Within mBEEF, LaZr2Ir2 (I4/mmm) is found to have a cell volume per atom of 22.3 Å³ per atom.
HgO (P3221) (+1.6% uniaxial strain along [0001]) was studied in rVV10, where its cell volume per atom equals 17.1 Å³ per atom. When unstrained HgO (Imm2) is measured, the volume is 16.13 Å³/atom (diffraction).
Within BEEF-vdW, Sn4S5Se3 (P3m1, no. 156) (remark: doubtful: it relaxed to a cell whose proportions differ from the given one's by over 8%) is found to have a cell volume per atom of 27.1 Å³ per atom.
Within vdW-DF-cx, Zr3N4 (R-3m) is found to have a cell volume per atom of 12.2 Å³ per atom. In the lab, Zr3N4 (I-43d) shows a volume of 10.94 Å³/atom (diffraction).
CdHfO3 (R-3, no. 148) (biaxially strained by +2.4% in the (10-10) plane) was studied in DFT (PBEsol), where its cell volume per atom equals 13.3 Å³ per atom.
MoPt2-type WPt2 (biaxially strained by +1% in the (001) plane) was studied in DFT (PBEsol), where its cell volume per atom equals 15.2 Å³ per atom.
Within DFT (PBEsol), Sc4Te7Se (P1, no. 1) is found to have a cell volume per atom of 28.0 Å³ per atom.
Nb2RuNiSn2 (I-42d) was studied in r2SCAN+rVV10, where its cell volume per atom equals 18.6 Å³ per atom.
Cd3Ga3As3SeS2 (Cm, no. 8) was studied in DFT-LDA, where its cell volume per atom equals 23.6 Å³ per atom.
NbNiGe (P4/nmm, no. 129) was studied in TM, where its cell volume per atom equals 14.1 Å³ per atom.
NbIr2 (I4/mmm, no. 139) was studied in DFT (PBEsol), where its cell volume per atom equals 15.5 Å³ per atom.
Within PET-MAD-S 1.6 (machine-learned potential), Mo6ZnSi (Pm-3) is found to have a cell volume per atom of 14.8 Å³ per atom.
Within HSE06 hybrid DFT, KAg3ZrSe4 (P-43m) (-0.8% uniaxial strain along [110]) is found to have a cell volume per atom of 30.8 Å³ per atom.
beta-HfNBr (R-3m, no. 166) was studied in HSE06+D3(BJ), where its cell volume per atom equals 17.7 Å³ per atom. Experimentally, HfNBr (Pmmn) has a volume of 21.12 Å³/atom (diffraction).
VCr2 (Fd-3m, no. 227) was studied in MACE-MPA-0 (machine-learned potential), where its cell volume per atom equals 12.6 Å³ per atom.
Within DFT (PBEsol), BaMgBiF (P4/nmm) (+2% biaxial strain in the (001) plane) is found to have a cell volume per atom of 26.4 Å³ per atom.